Simulation summary

## In4SeS4 (space group I4/m)
PBEsol results
average volume per atom: 22.5 A^3/atom

## Pt5Ba (space group P6/mmm)
r²SCAN results
average volume per atom: 19.4 A^3/atom

## OsW (space group P-6m2)
r²SCAN results
average volume per atom: 14.9 A^3/atom

## Hg2K (space group Imma)
r²SCAN results
average volume per atom: 31.7 A^3/atom
expt.: volume = 30.55 Å³/atom (diffraction)